r2SCAN run on Ba4CaCu2O6(CO3) [Amm2, no. 38] (remark: Its Cu is formally divalent, but has no moment here. Opposed spins weren't tried, and may lie lower and have a far wider gap, so this state and its values may be false) finished: electronic permittivity = 4.08, ionic permittivity = 10.4, refractive index = 2.02, birefringence = 0.112, reflectance below the gap = 0.114, electronic polarisability = 32.9 Å³ per formula unit
HSE06 run on Ca5GeSe6 [C2/m, no. 12] finished: electronic permittivity = 6.08, refractive index = 2.47, birefringence = 0.006, reflectance below the gap = 0.179, electronic polarisability = 45.6 Å³ per formula unit
HSE06 run on YCu2ScO4 [P-3m1, no. 164] finished: electronic permittivity = 4.38, refractive index = 2.09, birefringence = 0.155, reflectance below the gap = 0.125, electronic polarisability = 14.2 Å³ per formula unit
r2SCAN run on wolframite-type MgWO4 [P2/c] finished: electronic permittivity = 4.10, ionic permittivity = 9.23, refractive index = 2.03, birefringence = 0.211, reflectance below the gap = 0.115, electronic polarisability = 7.96 Å³ per formula unit [experiment: refractive index 2.0478 (at 633 nm, middle principal value, prism coupler)]
r2SCAN+U and HSE06 run on Sr2MnO3F [P4/nmm, no. 129] finished: electronic permittivity = 3.65, ionic permittivity = 12.1, refractive index = 1.91, birefringence = 0.170, reflectance below the gap = 0.098, electronic polarisability = 10.8 Å³ per formula unit
r2SCAN and r2SCAN+rVV10 run on SnP2Se6 [R3, no. 146] finished: electronic permittivity = 8.24, ionic permittivity = 3.81, refractive index = 2.87, birefringence = 0.563, reflectance below the gap = 0.234, electronic polarisability = 39.6 Å³ per formula unit
HSE06 run on α-strontium manganite [P63/mmc, no. 194] finished: electronic permittivity = 5.29, refractive index = 2.30, birefringence = 0.296, reflectance below the gap = 0.155, electronic polarisability = 8.19 Å³ per formula unit [experiment: SrMnO3 (cubic perovskite, Pm-3m): electronic permittivity 7.6 (ceramic, 300 K, infrared reflectivity above the phonon frequencies)]
r2SCAN+rVV10 and PBEsol+U run on MnIn2Se2S2 [C2, no. 5] finished: electronic permittivity = 6.77, ionic permittivity = 3.20, refractive index = 2.60, birefringence = 0.064, reflectance below the gap = 0.198, electronic polarisability = 28.7 Å³ per formula unit